First-principles data

SrPbTi2O6 (space group Pmm2) | r2SCAN (remark: doubtful: it includes the strain energy of another functional's geometry) | formation energy from the elements -2.96 eV/atom
trigonal silicon carbide (space group P3m1, no. 156) | PBE | ε(0) 10.5; vs experiment: SiC (phase not stated, 6-layer polytype): static permittivity 9.7 (given for both 3C and 6H polytypes)
CaCu5-type lanthanum pentanickel (space group P6/mmm, no. 191) | MACE-MPA-0 (machine-learned potential) | cell volume per atom 14.4 Å3/atom; vs experiment: volume 14.42 Å³/atom (diffraction)
hexagonal LiAgB2 (space group P-6m2, no. 187), under an applied pressure of 6 GPa | RPBE+D3 | cell volume per atom 10.9 Å3/atom
hexagonal iron selenide (space group P63/mmc, no. 194), [1-100] axis strained uniaxially by -1.5% | PBEsol | net magnetic moment μ 0.89 μB per atom
rhombohedral GaSc3O6 (space group R3, no. 146), (0001) in-plane biaxial strain of -0.5% | PBEsol | cell volume per atom 11.0 Å3/atom
Na6Sn2S7 (space group C2/c), -2.25% biaxial strain in the (100) plane, other dimensions held | PBE | strain-induced change in total energy 4.948 meV atom⁻¹ | direction-averaged in-plane stress σip (positive for tension) -1.441 GPa
tetragonal KCuVN2 (space group P-4m2, no. 115), (001) in-plane biaxial strain of -1.5% | LDA | electronic density of states near the Fermi level (within about 0.2 eV) 0.474 states/eV per atom
rhombohedral CaCeRu2O6 (space group R32, no. 155), under an applied pressure of 2 GPa | PET-OMat-S (machine-learned potential) | cell volume per atom 11.7 Å3/atom
monoclinic Ge4S2SeTe (space group C2/m, no. 12) | PBEsol | formation energy from the elements -0.21 eV/atom
tetragonal BiFeO2S (space group P4mm, no. 99) | PBE | net magnetic moment μ 0.00 μB per atom
orthorhombic TaNbO5 (space group Pmn21, no. 31) | PBEsol | cell volume per atom 13.8 Å3/atom
half-Heusler ScNiBi | r2SCAN (remark: doubtful: the gap is so narrow that the bands may be inverted) | CBM effective mass 0.77 m_0
monoclinic WGeSi (space group Cm, no. 8), [010] axis strained uniaxially by +2% | MACE-MPA-0 (machine-learned potential) | strain-induced change in total energy 8.054 meV atom⁻¹ | uniaxial tensile stress (negative in compression) 8.800 GPa
tetragonal BaLiTeF (space group P4/nmm, no. 129) | SevenNet-l3i5 (machine-learned potential) | C44 19.16 GPa | Poisson's ratio (Hill) 0.280 | isotropic aggregate VP 3.362 km s⁻¹ | isotropic aggregate VS 1.857 km s⁻¹ | elastic Debye temperature θD 209.7 K
rhombohedral Mg4Zn3O7 (space group R-3m, no. 166) | SevenNet-0 (machine-learned potential) (remark: without LO-TO splitting) | highest Γ-point phonon frequency 589 cm^-1
NiTiSb (space group F-43m) | PW91 | cell volume per atom 17.7 Å3/atom; vs experiment: volume 16.92 Å³/atom (diffraction)
double perovskite Ba2YBiO6 (space group Fm-3m), on the lattice of Ba2YNbO6 | PBE (remark: without LO-TO splitting) | highest Γ-point phonon frequency 749 cm^-1
NaGa4 (space group I4/mmm) | r2SCAN | electronic density of states near the Fermi level (within about 0.2 eV) 0.188 states/eV per atom
2H-copper gallium oxide | PBEsol | cell volume per atom 10.9 Å3/atom; vs experiment: CuGaO2 (R-3m): volume 11.32 Å³/atom (diffraction)
cubic Al3Mn (space group Pm-3m, no. 221) | r2SCAN (remark: doubtful) | cell volume per atom 14.9 Å3/atom
InGaTe2, sheet | GLLB-SC (remark: doubtful: the result may have an error that comes from the set-up or the analysis) | CBM effective mass 0.20 m_0
antiferroelectric orthorhombic lead hafnate, [010] axis strained uniaxially by -0.5% | PBE | cell volume per atom 14.3 Å3/atom; vs experiment: unstrained PbHfO3 (Pbam): volume 13.97 Å³/atom (diffraction)
monoclinic ScAgBr4 (space group P2/m, no. 10) | PET-OMat-S+D3(BJ) (machine-learned potential) | K0 18 GPa
trigonal ordered Hf0.5Zr0.5S2 (space group P-3m1, no. 164), (0001) in-plane biaxial strain of +0.8% | PBE+D3(BJ) | cell volume per atom 21.9 Å3/atom
orthorhombic BaCdOS (space group Cmcm, no. 63) | PBEsol | min. optical phonon freq. at Γ (imag. as negative) -45.64 cm^-1 | average ε∞ 5.713 | n∞ (orientational average) 2.390
monoclinic Nb2CoCu (space group Pm, no. 6) | PET-OMat-S (machine-learned potential) | min. optical phonon freq. at Γ (imag. as negative) 111.0 cm^-1
hexagonal tantalum monosulfide (space group P63/mmc, no. 194) | SevenNet-0 (machine-learned potential) | cell volume per atom 15.4 Å3/atom
orthorhombic V7WCN5 (space group Amm2, no. 38), +1.8% shear, axes [100] and [010] | PBE | electronic density of states near the Fermi level (within about 0.4 eV) 0.571 states/eV per atom | strain-induced change in total energy 2.033 meV atom⁻¹ | shear stress 3.619 GPa
rhombohedral GaAlAsSb (space group R3m, no. 160) | PBE (remark: doubtful: the gap is so narrow that the bands may be inverted) | CBM effective mass 0.05 m_0
PdNb2Te6, ultrathin sheet, -0.75% equibiaxial in-plane strain | PET-OMAD-S (machine-learned potential) | strain-induced change in total energy 0.781 meV atom⁻¹ | average in-plane stress (tensile positive) -0.433 N/m
monoclinic InSc2BN4 (space group Cm, no. 8), lattice fixed to that of InAl2BN4 | r2SCAN | calculated Eg^dir 1.808 eV